## ZrPtPdIn (space group F-43m), (110) surface, 4.6 Å film
HSE12+SOC results
calculated band gap: 0.0 eV

## ordered Ga<sub>0.875</sub>Al<sub>0.125</sub>P<sub>0.5</sub>As<sub>0.5</sub> (space group P3m1), substitutional germanium impurity at the arsenic site (GeAs) (site 4 of 4), Ge doping level: 25%
PBEsol results
calculated energy gap between occupied and unoccupied states: 0.000 eV

## Ti<sub>2</sub>IrGe<sub>2</sub> (titanium iridium germanide) (space group C2/m), (1 0 0) surface plane, 8.7 Å thick
r2SCAN results
workfunction: 4.4 eV

## Sc<sub>5</sub>Ge<sub>3</sub> (scandium germanide) (space group P6<sub>3</sub>/mcm), substitutional lutetium impurity at the scandium site (LuSc) (8-fold site), site fraction 1/20
PBEsol results
electronic DOS in a window of about ±0.4 eV centered on the Fermi energy: 0.658 states/eV per atom

## Ni<sub>3</sub>Si<sub>4</sub> (nickel silicide) (space group C2/m), (0 0 1) surface plane, 17.9 Å thick
r2SCAN results
workfunction: 4.5 eV

## ReMo3S6Te2 (space group #1), S-site Cl (site 6 of 6), 1 of 12 replaced
r²SCAN+D3(BJ) results
substitution energy E<sub>sub</sub>: 0.7 eV

## AgAuSn8 (space group C222)
SCAN results
electronic DOS in a window of about ±0.4 eV centered on the Fermi energy: 0.405 states/eV per atom

## Mg<sub>4</sub>Pt<sub>2</sub>Ag intermetallic (space group R-3m), neutral hydrogen in an interstitial position (H<sub>i</sub>), 28-atom supercell
r2SCAN results
electronic DOS in a window of about ±0.4 eV centered on the Fermi energy: 0.314 states/eV per atom

## pyrite CoS<sub>2</sub>
PBEsol results
unit cell dimension a: 5.397 angstrom
theoretical density: 5.199 g/cm³
mean nearest-neighbor separation: 2.206 angstrom
min. internuclear distance: 2.183 angstrom
expt.: a = 5.529 Å (pyrite, powder X-ray diffraction), density = 4.811 g/cm³ (pyrite type, X-ray density)

## Sc<sub>2</sub>RuCo intermetallic (space group Fm-3m), (1 1 0) surface plane, 4.4 Å thick
WC results
remark: doubtful: it includes the strain energy of another functional's geometry
E<sub>surf</sub>: 1.9 J/m^2

## Ag2SiTe3 (space group P21/c), (010) surface, 7.3 Å film
HSE06 results
ionisation energy: 5.4 eV

## TaW<sub>4</sub>Mo<sub>4</sub> intermetallic, (100)-oriented slab, roughly 10 angstroms thick, using the ordered phase's crystallographic axes, outermost molybdenum atoms replaced by titanium
HSE06 results
calculated band gap: 0.0 eV